Simulation summary

BaLaMgO₆Ru (Cm)
functional: r2SCAN
largest atomic magnetic moment: 1.52 μ_B
Js: 0.00 T
lowest energy among non-FM spin configurations, referenced to FM: -31 meV per magnetic atom

lanthanum orthoferrite (LaFeO₃)
functional: r²SCAN+U
largest atomic magnetic moment: 3.93 μ_B
Js: 0.00 T
lowest energy among non-FM spin configurations, referenced to FM: -239 meV per magnetic atom
experiment: ordered moment = 4.6 μB (orthorhombic perovskite, for Fe), saturation magnetisation = 0.00829 T (orthoferrite (perovskite), 298 K, weak net moment of canted antiferromagnet)